Simulation summary

Calculations on magnesium zinc oxide (MgZnO$_2$) (Pmn2$_1$) with PBE+U yield a calculated smallest direct gap of 2.251 eV. In experiments on MgZnO2 (alloy, P63mc), the band gap is 4.5 eV (film).
With DFT-PBE, we obtain for yttrium aluminum phosphide (YAlP$_2$) (P3m1) a calculated smallest direct gap of 1.647 eV.
Calculations on Sn$_4$TiS$_2$Se$_8$ (P3m1) with DFT (LDA) (remark: doubtful: the gap is so narrow that the bands may be crossed or inverted) yield a calculated smallest direct gap of 0.352 eV.
With HSE06@PBE, we obtain for Ag2PbSnSe4 (I-4) (+3.38% shear strain between [110] and [001]) a calculated smallest direct gap of 1.688 eV.
Calculations on aluminum indium nitride (AlInN$_2$) (R$\bar{3}$m) (+0.75% axial strain in the [0001] direction) with GW (G0W0@PBEsol) yield a calculated smallest direct gap of 3.475 eV. Measurements on Al0.5In0.5N (alloy, wurtzite, P63mc) find an optical gap of 2.56 eV (film, sputtered on sapphire, degenerate n-type 10^20-10^21 cm-3, Burstein-Moss shifted).
With PBE0@PBE, we obtain for lithium niobium oxide (LiNbO$_3$) (C2/m) (ε = +1% along [010], all other strain components zero) a calculated smallest direct gap of 6.428 eV. Experimentally, unstrained LiNbO3 (R3c) has a smallest direct gap of 4.3 eV (single crystal, 298 K, direct transition).
Calculations on anhydrite (CaSO$_4$) (+1.6% axial strain in the [100] direction) with HSE06@PBE yield a calculated smallest direct gap of 8.571 eV.
Calculations on HfS₆TiZr (R3, rhombohedral) with MS2 yield a calculated smallest direct gap of 1.177 eV.
With PBE0@PBE, we obtain for Al5GaAs6 (P31m) a calculated smallest direct gap of 2.765 eV.
With DFT-PBE, we obtain for a sheet of GeSb2Te4 (+1% biaxial strain in its plane) a calculated smallest direct gap of 0.480 eV.
Calculations on SiC (P6$_3$/mmc) with DFT-HSE06 yield a calculated smallest direct gap of 1.594 eV. Measurements on SiC (3C, F-43m) find a smallest direct gap of 6.0 eV (298 K).
With DFT-HSE06, we obtain for wurtzite GaP (P6$_3$mc) a calculated smallest direct gap of 1.988 eV. In the lab, GaP (P63mc) shows a band gap of 2.19 eV (nanostructure, film, 10 K, photoluminescence excitation).
Calculations on rutile TiO$_2$ with DFT-HSE06 yield a calculated smallest direct gap of 3.243 eV. Measurements on it find a smallest direct gap of 3.2 eV (rutile).
With DFT-HSE06, we obtain for MgPbSSe (R3m) a calculated smallest direct gap of 1.747 eV.
With PBE0, we obtain for scandium indium oxide (ScInO$_3$) (R3c) ((0001)-plane biaxial strain: -4.5%) a calculated smallest direct gap of 5.160 eV.
Calculations on an atomically thin sheet of Pt$_2$S$_3$Se with rSCAN yield a calculated smallest direct gap of 1.948 eV.